Simulation summary

With PET-MAD-S 1.6 (machine-learned potential), we obtain for LiGaS2 in P3m1 a volume per atom of 20.0 Å3/atom. In experiments on LiGaS2 (Pna21), the volume is 20.01 Å³/atom (diffraction).
Calculations on a sheet of MoSTe in #186 (5 layers) with DFT-LDA (remark: doubtful) yield an electron work function of 3.63 eV.
With LAK, we obtain for WNbO4 in #113 a D(E) averaged from about 0.4 eV below to about 0.4 eV above E_F of 0.340 states/eV per atom.
With GGA-PBEsol, we obtain for the (100) surface of SnSi2CGe2 in Imm2 (3.8 Å film) an ionization potential of 4.86 eV.